Simulation summary

Q: What does DFT-PBE give for the (100) surface of PtNiGeSi (space group Pmn2_1) (5.3 Å film)?
A: The work function is 4.53 eV.

Task: estimate the DFT-PBEsol result for the (010) surface of CaZnF4 (space group Cmmm) (3.5 Å film).
Answer: surface energy 0.66 J/m²

Q: What does DFT (LDA) give for a sheet of β-GaSe (space group P63/mmc) (4 layers)?
A: The calculated band gap is 0.94 eV.
When GaSe (P63/mmc) is measured, the band gap is 3.5 eV (film, doped, 1 layer, 77 K, scanning tunnelling spectroscopy).

Q: What does DFT-PBEsol give for the (010) surface of NbMo5 (space group Cmmm) (13.3 Å film) (remark: doubtful: it includes the strain energy of another functional's geometry)?
A: The surface energy is 3.11 J/m².